{"compound": "orthorhombic TiSiGe", "space_group": "Fdd2, No. 43", "method": "PBE", "DOS near E_F (about ±0.4 eV) [states/eV per atom]": 0.362}
{"compound": "orthorhombic ZrTiN", "space_group": "Cmmm, No. 65", "system": "neutral zirconium vacancy, cell size N_atoms = 24", "method": "PBEsol", "DOS near E_F (about ±0.4 eV) [states/eV per atom]": 0.639}
{"compound": "Ta2Nb2TiC5", "space_group": "Cm", "system": "neutral Nb vacancy (site 2 of 2), 30-atom cell", "method": "PBE", "DOS near E_F (about ±0.4 eV) [states/eV per atom]": 0.279}
{"compound": "monoclinic ordered PbGeSe0.5STe1.5", "space_group": "Cm, No. 8", "method": "LDA", "DOS near E_F (about ±0.4 eV) [states/eV per atom]": 0.406}
{"compound": "tetragonal ScCu2", "space_group": "I4/mmm, No. 139", "system": "substitutional lithium impurity at the copper site, 1 of 18 replaced", "method": "revPBE", "DOS near E_F (about ±0.4 eV) [states/eV per atom]": 0.409}
{"compound": "Nb2Ru3Co3", "space_group": "P-4m2", "system": "Au substituting for Ru (next to 4 Co, 4 Nb and 4 Ru), 8.33% Au", "method": "PBEsol", "DOS near E_F (about ±0.4 eV) [states/eV per atom]": 1.019}
{"compound": "monoclinic ordered W0.5Mo0.5Si2", "space_group": "P21/m, No. 11", "system": "substitutional arsenic impurity at the silicon site (next to 2 Mo, 5 Si and 3 W), 1 of 16 replaced", "method": "PBEsol", "DOS near E_F (about ±0.4 eV) [states/eV per atom]": 0.168}
{"compound": "face-centered cubic Pt", "system": "neutral interstitial nitrogen atom, cell size N_atoms = 27", "method": "PBEsol", "DOS near E_F (about ±0.4 eV) [states/eV per atom]": 1.298}
{"compound": "Si2CGe", "space_group": "Pmc21", "system": "neutral Ge-on-Si antisite (site 1 of 2), 32-atom cell", "method": "GFN1-xTB (tight binding)", "DOS near E_F (about ±0.4 eV) [states/eV per atom]": 0.034}
{"compound": "CoV2O4", "space_group": "Fd-3m", "experiment": "ordered moment 2.89 μB (cubic spinel, for Co, 5 K, neutron powder diffraction)", "method": "PBEsol", "remark": "doubtful", "DOS near E_F (about ±0.4 eV) [states/eV per atom]": 0.746, "degree of spin polarisation around E_F [%]": 74.31, "largest atomic spin magnetic moment [μB]": 1.991}
{"compound": "trigonal SrInAl2Sb", "space_group": "P3m1, No. 156", "system": "substitutional tin impurity at the indium site, 25% Sn-doped", "method": "PBEsol", "DOS near E_F (about ±0.4 eV) [states/eV per atom]": 0.326}
{"compound": "rhombohedral Ge3C", "space_group": "R3m, No. 160", "system": "neutral germanium vacancy (next to 1 C), cell size N_atoms = 28", "method": "LDA", "DOS near E_F (about ±0.4 eV) [states/eV per atom]": 0.169}
{"compound": "rhombohedral SnP3", "space_group": "R-3m, No. 166", "system": "neutral phosphorus vacancy, cell size N_atoms = 32", "method": "PBE", "DOS near E_F (about ±0.4 eV) [states/eV per atom]": 0.247}
{"compound": "alpha-Ti3AlC2", "system": "substitutional phosphorus impurity at the carbon site, 25% P-doped", "method": "PBE", "DOS near E_F (about ±0.4 eV) [states/eV per atom]": 0.486}
{"compound": "LiPd7", "space_group": "Fm-3m", "system": "Cu substituting for Li, 1 in 4", "method": "PBE", "remark": "doubtful", "DOS near E_F (about ±0.4 eV) [states/eV per atom]": 1.192}
{"compound": "TaWMo2S8", "space_group": "P3m1", "method": "r2SCAN+D3(BJ)", "DOS near E_F (about ±0.4 eV) [states/eV per atom]": 0.178}
{"compound": "monoclinic ordered Hf0.5Zr0.25Ti0.25Si", "space_group": "Pm, No. 6", "system": "neutral silicon vacancy (site 1 of 4), cell size N_atoms = 32", "method": "PBE", "DOS near E_F (about ±0.4 eV) [states/eV per atom]": 0.460}
{"compound": "tetragonal PdAu2", "space_group": "I4/mmm, No. 139", "system": "neutral palladium vacancy, cell size N_atoms = 27", "method": "PBE", "DOS near E_F (about ±0.4 eV) [states/eV per atom]": 0.432}
{"compound": "Remeika phase La3Co4Sn13", "system": "neutral tin on the cobalt site, cell size N_atoms = 40", "method": "LDA", "DOS near E_F (about ±0.4 eV) [states/eV per atom]": 0.456}
{"compound": "tetragonal Th3Al2", "space_group": "P4/mbm, No. 127", "system": "neutral interstitial nitrogen atom, cell size N_atoms = 30", "method": "PBEsol", "DOS near E_F (about ±0.4 eV) [states/eV per atom]": 1.015}
{"compound": "monoclinic Hf2Ti4C3N3", "space_group": "Cm, No. 8", "method": "r2SCAN+rVV10", "DOS near E_F (about ±0.4 eV) [states/eV per atom]": 0.286}
{"compound": "α-Fe", "system": "neutral iron vacancy, cell size N_atoms = 32", "method": "PBEsol", "DOS near E_F (about ±0.4 eV) [states/eV per atom]": 1.020, "degree of spin polarisation around E_F [%]": 27.39, "total spin magnetic moment of the cell [μB]": 65.35, "largest atomic spin magnetic moment [μB]": 2.231}
{"compound": "tetragonal ScNbSi4", "space_group": "I4/mmm, No. 139", "system": "substitutional tungsten impurity at the niobium site, 1 of 4 replaced", "method": "PBEsol", "DOS near E_F (about ±0.4 eV) [states/eV per atom]": 0.548}
{"compound": "LaPt5", "space_group": "P6/mmm", "method": "PBEsol", "DOS near E_F (about ±0.4 eV) [states/eV per atom]": 0.640}
{"compound": "trigonal MoCoGe", "space_group": "P31m, No. 157", "system": "substitutional silicon impurity at the germanium site (next to 3 Co and 6 Mo), 1 of 9 replaced", "method": "PBE", "DOS near E_F (about ±0.4 eV) [states/eV per atom]": 1.004, "degree of spin polarisation around E_F [%]": -15.43, "total spin magnetic moment of the cell [μB]": 12, "largest atomic spin magnetic moment [μB]": 0.843}
{"compound": "monoclinic SnPtTe4", "space_group": "P2/m, No. 10", "system": "substitutional indium impurity at the tin site, 1 of 4 replaced", "method": "PBE+D3(BJ)", "DOS near E_F (about ±0.4 eV) [states/eV per atom]": 0.381}
{"compound": "tetragonal TiNiSi2", "space_group": "P4/mmm, No. 123", "method": "PBE", "DOS near E_F (about ±0.4 eV) [states/eV per atom]": 0.509}
{"compound": "D019 YAl3", "space_group": "P63/mmc, No. 194", "system": "neutral yttrium vacancy, cell size N_atoms = 24", "method": "LDA", "DOS near E_F (about ±0.4 eV) [states/eV per atom]": 0.430}
{"compound": "rhombohedral GaAlNAs", "space_group": "R3m, No. 160", "system": "neutral gallium vacancy, cell size N_atoms = 28", "method": "LDA", "DOS near E_F (about ±0.4 eV) [states/eV per atom]": 0.127}
{"compound": "trigonal TaWSi2C4", "space_group": "P3m1, No. 156", "system": "substitutional phosphorus impurity at the carbon site (next to 3 Si and 1 Ta), 1 of 16 replaced", "method": "r2SCAN+rVV10", "DOS near E_F (about ±0.4 eV) [states/eV per atom]": 0.289}
{"compound": "trigonal TaMoS3Se", "space_group": "P3m1, No. 156", "system": "substitutional indium impurity at the tantalum site, 1 of 4 replaced", "method": "LDA", "DOS near E_F (about ±0.4 eV) [states/eV per atom]": 0.250}
{"compound": "orthorhombic LaPt3Si", "space_group": "Pmm2, No. 25", "system": "substitutional gallium impurity at the silicon site, 1 of 6 replaced", "method": "PBEsol", "remark": "doubtful: it relaxed to a cell whose proportions differ from the given one's by over 8%", "DOS near E_F (about ±0.4 eV) [states/eV per atom]": 0.468}